DFT-HSE06 run on Cu₄KS₃ (#123), -1% (001) biaxial strain finished: computed electronic band gap = 0.00 eV; vs experimental value: unstrained Cu4KS3 (P4/mmm): band gap = 0 eV (metallic, no gap)